DFT results

Sn2STe (R-3m), (11-20) surface plane, 4.3-Å-thick slab / HSE06 hybrid DFT / conduction band minimum below the vacuum level: 3.50 eV
SnGeSSe (P21/m), sheet, 2 layers / DFT-LDA / conduction band minimum below the vacuum level: 4.11 eV
Mg2Pb, thin film exposing the (110) face, approximately 10 Å thick, with Sn on the outermost Pb sites / DFT (PBE) / conduction band minimum below the vacuum level: 3.56 eV
SnSSe (C2/m), two-dimensional structure, 1 layer thick / HSE06@PBE / conduction band minimum below the vacuum level: 5.11 eV
SnGe3 (R3m), (11-20) surface plane, H-terminated 12.7 Å slab / r2SCAN meta-GGA / conduction band minimum below the vacuum level: 4.05 eV
CdMgSSe (R3m), (11-20) surface plane, 8.4-Å-thick slab / HSE06@PBE / conduction band minimum below the vacuum level: 3.78 eV
AgCuAs2S2 (Pmn2_1), (100) surface plane, 5.7-Å-thick slab / RPBE / conduction band minimum below the vacuum level: 3.70 eV
rocksalt NaBr, (110) surface plane, 4.2-Å-thick slab / DFT (PBEsol) / conduction band minimum below the vacuum level: 2.25 eV; vs observed: NaBr (Fm-3m): electron affinity = 0.4 eV (experimental parameter quoted from the review by Poole et al.)